First-principles data

Q: What does rVV10 give for Ga2 N3 Sc1 [No. 44]?
A: The electron effective mass is 0.30 m_e.

Q: What does rSCAN give for Al3 As1 Bi2 [No. 156]?
A: The theoretical band gap is 0.00 eV.

Q: What does PET-MAD-S 1.6 (machine-learned potential) give for N1 Zr1 [No. 194] (+3% biaxial strain in the (0001) plane)?
A: The energy relative to the unstrained cell is 32.55 meV/atom and the mean in-plane stress, positive in tension is 13.54 GPa.

Task: estimate the RPBE result for Ge2 Ni7 Pt1 Si6 [No. 6] (+2.4% biaxial strain in the (010) plane).
Answer: density of states within about 0.4 eV of the Fermi level 0.316 states/eV per atom

Task: estimate the rev-vdW-DF2 result for Mo1 Te4 W1 [No. 164].
Answer: theoretical smallest direct gap 0.913 eV

Task: estimate the PBE+D3(BJ) result for 1T-SnSe2 [No. 164] (-0.75% uniaxial strain along [1-100]).
Answer: energy relative to the unstrained cell 0.406 meV/atom and uniaxial stress, positive in tension -0.674 GPa

Q: What does PBE+D3(BJ) give for Br4 Ti1 [No. 15]?
A: The hole mass (harmonic mean over directions) is 0.914 m_e.

Q: What does DFT (PBE) give for TiMoRu2 [P4/mmm]?
A: The formation energy is -0.26 eV/atom.

Q: What does PET-OMat-S (machine-learned potential) give for B2 Fe3 Ni1 [No. 42] (+2% biaxial strain in the (001) plane, other dimensions held)?
A: The energy relative to the unstrained cell is 11.56 meV/atom and the mean in-plane stress, positive in tension is 9.832 GPa.

Task: estimate the WC result for Al1 Pt3 Zn2 [No. 123] (remark: doubtful: the k-mesh, or the interpolation on it, may be too coarse).
Answer: density of states within about 0.2 eV of the Fermi level 0.235 states/eV per atom

Q: What does DFT (PBEsol) give for 2H-CuAlO2 [P63/mmc]?
A: The theoretical smallest direct gap is 2.517 eV.

Q: What does PBE0@PBE give for Al2 Ga1 N3 [No. 8] (Cm order with 44% unlike pairs)?
A: The theoretical band gap is 5.12 eV.
As measured, Al2 Ga1 N3 (alloy, P63mc) has a band gap of 4.87 eV (film, optical transmittance and reflectance).

Q: What does RPBE give for Hf1 O4 Ti1 [No. 119] (+2% uniaxial strain along [001])?
A: The volume is 13.4 Å³/atom.

Task: estimate the DFT (PBE) result for Ge5 Si4 Sn1 [No. 160] (-2% biaxial strain in the (0001) plane).
Answer: density of states within about 0.2 eV of the Fermi level 0.091 states/eV per atom, energy relative to the unstrained cell 9.061 meV/atom and mean in-plane stress, positive in tension -3.182 GPa

Q: What does hybrid DFT (HSE06) give for berlinite AlPO4 [No. 154] (at 20 GPa)?
A: The theoretical smallest direct gap is 8.355 eV.

Task: estimate the DFT (PBEsol) result for In3GaTe4 [I422] (-2.4% uniaxial strain along [001]).
Answer: lattice constant a 8.251 Å, lattice constant c 6.853 Å, density 6.582 g/cm³, mean distance to the nearest neighbour 2.973 Å, shortest distance from Ga to its first shell of neighbours 3.426 Å and longest distance from Ga to its first shell of neighbours 3.450 Å